compound & symmetry & case & experiment & theory & result \\
\hline
chalcopyrite cadmium germanium phosphide & - & ε_[100] = +1.5%, uniaxial & unstrained CdGeP2 (I-42d): volume = 22.15 Å³/atom (diffraction) & PBEsol & average volume per atom 22.3 A^3/atom \\
ZnLi3 & Fm-3m, No. 225 & - & - & PW91 & lowest q = 0 optical phonon frequency ν_opt (minus sign if imaginary) 178.7 cm^-1 \\